First-principles data

With HSE06, we obtain for CaHfAu2 in P4/mmm, no. 123 a volume of 21.9 Å³/atom.

Experimentally, unstrained V2O5 (Pmmn) has a volume of 12.80 Å³/atom (292 K, diffraction). With LDA, we obtain for beta-vanadia (-2.4% biaxial strain in the (001) plane) a volume of 10.6 Å³/atom.

With HSE06, we obtain for Ag9Li in P4/mmm, no. 123 (remark: doubtful: it relaxed to a cell whose proportions differ from the given one's by over 8%) a volume of 17.4 Å³/atom.

Measurements on Ca3SiO5 (Cm) find a volume of 13.36 Å³/atom (diffraction). With MACE-MPA-0 (machine-learned potential), we obtain for Ca3SiO5 in P-43m a volume of 14.0 Å³/atom.

Experiment gives Pt (Fm-3m) a volume of 15.09 Å³/atom (diffraction). With MS-B86bl, we obtain for platinum in Fm-3m, no. 225 a volume of 14.9 Å³/atom.

Calculations on ZnSn3O4 in Pmm2, no. 25 with rVV10 yield a volume of 18.4 Å³/atom.

Calculations on Sn2ZrS3Se3 in P3m1 (at 1 GPa) with LDA yield a volume of 22.4 Å³/atom.

With r2SCAN, we obtain for HfZr5AuSn in Pmm2, no. 25 a volume of 21.4 Å³/atom.

With LDA, we obtain for Cu2Al in Cmc2_1, no. 36 a volume of 12.3 Å³/atom.

With PET-OMat-S+D3(BJ) (machine-learned potential), we obtain for Ba2AlNbO6 in Fm-3m (-2.4% uniaxial strain along [111]) a volume of 12.7 Å³/atom.

Calculations on Te2O2I7F in P1, no. 1 with rVV10 yield a volume of 36.6 Å³/atom.

Calculations on TaNb2Cr2Mo in Cmmm, no. 65 with LDA yield a volume of 14.8 Å³/atom.

Calculations on MgAg2SnS4 in P-42m, no. 111 with PET-OMat-S (machine-learned potential) yield a volume of 24.4 Å³/atom.

With PBEsol, we obtain for MgTiIrAl in F-43m, no. 216 a volume of 14.8 Å³/atom.

Calculations on BaMgPH in P6_3mc, no. 186 (-1% biaxial strain in the (0001) plane) with r2SCAN+D3(BJ) yield a volume of 22.4 Å³/atom.

With BEEF-vdW, we obtain for LaPdZnGa2 in F222, no. 22 a volume of 20.4 Å³/atom.